DFT results

compound & space group & case & theory & result & experiment \\
\hline
monoclinic Rb2W2O7 & C2/c, No. 15 & - & r2SCAN meta-GGA & total magnetic moment per atom 0.00 μB/atom & - \\
monoclinic KLiF2 & C2/c, No. 15 & - & the RPA on formation and cohesion (on r2SCAN's orbitals) & RPA-calculated E_form -3.014 eV per atom & - \\
monoclinic ZnC5PO3NH6Cl2 & P21/c, No. 14 & - & r2SCAN+D4 & mean atomic volume 12.8 A^3/atom & volume = 12.99 Å³/atom (110 K, diffraction) \\
antiperovskite Sr3SbN & Pm-3m & - & r2SCAN meta-GGA & mean atomic volume 27.9 A^3/atom & - \\
monoclinic Pb2O3 & P21/c, No. 14 & - & r2SCAN+rVV10 & bulk modulus 86 GPa & - \\
tetragonal Ti4ZnGa5(120) slab & P4/m, No. 83 & - & r2SCAN meta-GGA & E_surf 1.59 J m⁻² & - \\
CaZrGeO5 & P-1 & - & HSE06 hybrid DFT & theoretical minimum direct band gap 5.68 eV & - \\
rhombohedral RbNbO3 & R3m, No. 160 & spin polarisation off & r2SCAN meta-GGA & density ρ 5.48 g/cc; cohesion energy 5.82 eV per atom & - \\